Simulation summary

AM05 gives MgZr (space group P-3m1) (remark: doubtful) a mean carrier speed at the Fermi energy of 3.113 10⁵ m/s.

r²SCAN predicts that ZrAl2Si2 (space group P-3m1) has a crystallographic density D_x of 3.688 g/cm^3, a mean nearest-neighbour (NN) spacing of 2.529 Å, a lattice constant a of 4.138 Å, a c lattice constant of 6.113 Å and an avg. NN distance at the Zr site (6 neighbors) of 2.834 Å.

HSE gives Ti2Nb4N3 (space group Cm) (remark: doubtful: it includes the strain energy of another functional's geometry) a formation energy from the elements of -1.20 eV per atom.

r2SCAN+D3(BJ)-ATM predicts that Na3TaSe4 (space group I-42m) (remark: without LO-TO splitting) has an ω_max(Γ) of 278 cm-1.

HSE predicts that TiPd3Zn2 (space group P4/mmm) has an average DOS within approximately ±0.2 eV of the Fermi level of 0.252 states/eV per atom, a degree of spin polarisation around E_F of 25.05 % and a largest on-site spin moment of 0.767 μ_B.

WC predicts that Co8RhPt (space group P4/m) has a magnetic moment of 1.47 Bohr magnetons per atom.

HSE gives Cs2Na3LiBiAs (space group Pm) a lowest zone-centre optic mode frequency (negative when imaginary) of 26.82 cm-1.

r2SCAN+D4 predicts that Al4GaN5 (space group Immm) (-3.6% biaxial strain in the (001) plane) has a strain energy E_s of 51.30 meV per atom and a mean biaxial stress (tension positive) of -28.86 GPa.

vdW-DF3-opt2 predicts that strontium zincate (space group P3_121) has an atomic volume of 15.2 Å^3/atom. As measured, SrZnO2 (Pnma) has a volume of 13.90 Å³/atom (diffraction).

GGA-PBEsol predicts that Mo2CoP (space group Amm2) has an average DOS within approximately ±0.2 eV of the Fermi level of 0.323 states/eV per atom, a mean carrier speed at the Fermi energy of 2.627 10⁵ m/s, an isotropic shear modulus μ (Hill approximation) of 82.23 GPa, an aggregate Young's modulus Y (VRH) of 224.1 GPa, a free-carrier plasma energy averaged over all directions of 2.199 eV and a mean ρ_0 × λ over crystal directions of 36.53 10⁻¹⁶ Ω m².

r²SCAN gives In4SnO8 (space group C2/m) (-0.8% uniaxial strain along [001]) (remark: without LO-TO splitting) an ω_max(Γ) of 719 cm-1.

HSE predicts that tetragonal platinous sulfide (-1% uniaxial strain along [100]) has an atomic volume of 18.5 Å^3/atom. Experiment gives unstrained PtS (P42/mmc) a volume of 18.36 Å³/atom (diffraction).

r2SCAN-L gives BaPdTe (space group F-43m) an atomic volume of 30.5 Å^3/atom.

PET-OMat-S (machine-learned potential) predicts that TiRhCu2Al8 (space group P422) has a stiffness matrix element C44 of 21.36 GPa and a Poisson's ratio (Hill) of 0.429.

SevenNet-0+D3(BJ) (machine-learned potential) gives Al4O4I3Br (space group Cm) (on the lattice of Sc4O4I3Br) (remark: without LO-TO splitting) an ω_max(Γ) of 683 cm-1.

PET-OMAD-S (machine-learned potential) predicts that NbInGa (space group Cmcm) has an isotropic shear modulus μ (Hill approximation) of 58.13 GPa, an aggregate Young's modulus Y (VRH) of 150.1 GPa, a Poisson's ratio (Hill) of 0.291, a polycrystalline longitudinal elastic wave velocity v_l of 4.812 km/s, a polycrystalline shear wave velocity of 2.613 km/s and a Debye temperature from elastic constants of 330.9 K.